rock-salt CdSe (001), film 11.5 angstroms in thickness; GGA-PBE; work function: 5.15 eV
SiAl2 (space group I4/mmm), Ni substituting for Al, 1 in 18; GGA-PBE (remark: doubtful: the k-mesh, or the interpolation on it, may be too coarse); substitution energy: -1.03 eV
cubic RbF (001) (space group Fm-3m), film 10.9 angstroms in thickness; SevenNet-0 (machine-learned potential); surface energy: 0.15 J/m2
Na2LiAlH6 (space group Fm-3m), Ag substituting for Li, 1 in 4; r²SCAN; lattice constant a: 7.348 Å; mean distance from the doped site to its 6 nearest neighbours: 1.948 Å; change in volume per atom: 3.514 %
orthorhombic WMoSi4 (110) (space group Imma), film 5.9 angstroms in thickness; GGA-PBEsol; mean distance to the nearest neighbour: 2.425 Å; distance between the film's outermost nuclei: 5.346 Å; shortest distance between two atoms: 2.335 Å
monoclinic Li2SnGeN2O2 (space group Pc); GGA-PBEsol; mean electron effective mass: 0.34 m_e
trigonal InGa2As2Sb (11-20) (space group P3m1), film 6.4 angstroms in thickness; GGA-PBEsol; calculated band gap: 0.30 eV
monoclinic InAl3As4 (010) (space group Cm), film 10.2 angstroms in thickness; HSE06@PBE; ionization energy: 5.61 eV
rutile-type CaBr2 (space group P42/mnm); r²SCAN; calculated widest gap near the Fermi level: 5.011 eV; calculated gap between filled and empty levels: 5.011 eV
orthorhombic Na2MgCl4 (100) (space group Pbam), film 6.9 angstroms in thickness; HSE06@PBE; ionization energy: 7.96 eV
orthorhombic Ga2AlNAs2 (010) (space group Imm2), film 7.7 angstroms in thickness; optB88-vdW (remark: doubtful: it includes the strain energy of another functional's geometry); surface energy: 0.68 J/m2
CaBiS2F, 2D sheet; GGA-PBE; ionization energy: 5.03 eV
Pd2GeSi (space group Pmc21), (010) surface, 18.8 Å film; GGA-PBE; mean distance to the nearest neighbour: 2.472 Å; distance between the film's outermost nuclei: 17.68 Å; shortest distance between two atoms: 2.378 Å
zinc-blende SiGe (110) (space group F-43m), slab thickness 5.9 Å, H-passivated; GGA-PBE; calculated band gap: 1.67 eV; vs lab value: Si0.5Ge0.5 (alloy, amorphous): optical gap = 1.43 eV (film, hydrogenated a-Si,Ge:H, about 50 at.% Ge, magnetron sputtered, Tauc plot)
rhombohedral MgZnO2 (11-20) (space group R3m), film 6.5 angstroms in thickness; HSE06@PBE; calculated smallest direct gap: 3.792 eV; vs lab value: MgZnO2 (alloy, P63mc): band gap = 4.5 eV (film)
monoclinic Hf2ZrS4Te2 (space group C2/m), 2D sheet, N = 2 layers; optB88-vdW; mean electron effective mass: 0.46 m_e
zinc-blende MgSe (space group F-43m); GGA-PBEsol; calculated band gap: 2.53 eV; vs lab value: band gap = 4.05 eV (zinc blende, 300 K)
tetragonal CdMgZn2Se4 (space group P-42m); HSE06@PBE; calculated widest gap near the Fermi level: 2.101 eV; calculated gap between filled and empty levels: 2.101 eV
Cu2WS4 (space group P-42m), sheet, 2 layers; HSE; electron affinity: 4.04 eV
rutile SnO2 (001), film 8.0 angstroms in thickness; revPBE+D3(BJ); ionization energy: 6.53 eV; vs lab value: SnO2 (rutile, P42/mnm): ionisation energy = 8.5 eV
rhombohedral Si5Ge2Sn3 (space group R3m), phosphorus atom occupying a silicon lattice site (P_Si) (site 3 of 5), 6.67% P doping; revPBE; density of states within about 0.4 eV of the Fermi level: 0.135 states/eV per atom
orthorhombic HfTiO4 (010) (space group P21212), film 7.6 angstroms in thickness; rVV10; electron affinity: 4.10 eV
monoclinic GeSi5N8 (space group Pm); mBJ; calculated widest gap near the Fermi level: 5.370 eV; calculated gap between filled and empty levels: 5.370 eV
tetragonal HfZrO4 (space group P-4m2), neutral hafnium monovacancy (V_Hf), cell size N_atoms = 24; GGA-PBE; mean outward shift of the defect site's first shell of neighbours: 0.111 Å; largest shift of a host atom: 0.205 Å
rhombohedral Sn3PbC2Ge2 (space group R3m); GGA-PBEsol; formation energy: 0.69 eV/atom
hexagonal SnMoS4 (space group P-6m2), selenium atom occupying a sulfur lattice site (Se_S) (next to 3 Mo), 1 out of 16; PBE+D3(BJ); lattice constant a: 3.374 Å; lattice constant c: 11.91 Å; mean distance from the doped site to its 3 nearest neighbours: 2.573 Å; change in volume per atom: 0.828 %
NiAs-type CrTe (11-20) (space group P63/mmc), film 4.0 angstroms in thickness; HSE; net magnetic moment: 2.00 μB/atom
monoclinic Sn5GeN8 (space group Pm); PET-MAD-S 1.6+D3(BJ) (machine-learned potential); highest zone-centre vibration of the computed cell: 824.8 cm⁻¹
tetragonal SrAg2O2 (space group I41/amd); GGA-PBE; mean electron effective mass: 0.89 m_e
orthorhombic SnGeSe2 (space group Pmc21); MACE-MPA-0 (machine-learned potential) (remark: doubtful: it includes the strain energy of another functional's geometry); formation energy: -0.33 eV/atom
HfZrS4 (space group I-4m2), (100) surface, 7.6 Å film; HSE06@PBE; calculated smallest direct gap: 2.314 eV
vacancy-ordered double perovskite Cs2TeCl6 (space group Fm-3m), (111) surface, 12.5 Å film; r²SCAN (remark: doubtful: it includes the strain energy of another functional's geometry); surface energy: 0.08 J/m2